formula & symmetry & system & lab value & method & result \\
\hline
murdochite-type Ni6MnO8 & Fm-3m & - & volume = 9.60 Å³/atom (diffraction) & r²SCAN+U, at 300 K with vibrations & vibrationally corrected r²SCAN+U equilibrium volume at room temperature 9.77 Å3/atom \\
CSnTi$_2$ MAX phase & P6$_3$/mmc, No. 194 & spin-orbit: if heavy & - & the bands' velocities (r²SCAN, with PBEsol's spin-orbit correction) & plasma energy ħω_p (r2SCAN) 4.59 eV \\